DFT results

In the lab, AgBr (Fm-3m) shows a zone-centre TO phonon of 79 cm⁻¹ (NaCl type).
Task: estimate the r2SCAN-L result for bromargyrite (AgBr).
Answer: TO phonon at Γ 80.7 cm⁻¹

Experimentally, SrO (Fm-3m) has a refractive index of 1.87 (average index).
Q: What does LDA give for rock-salt SrO (remark: of the electrons alone, at long wavelengths)?
A: The refractive index is 1.97 and the birefringence is 0.000.

Q: What does PBE0 give for KSbSe2 [#2] (on the r2SCAN+rVV10 structure)?
A: The theoretical band gap is 2.74 eV.

When SrPbO3 (Pnma) is measured, the band gap is 1.76 eV (optical).
Task: estimate the HSE06, corrected for spin-orbit coupling result for orthorhombic SrPbO3 [Pnma].
Answer: theoretical least direct gap 1.40 eV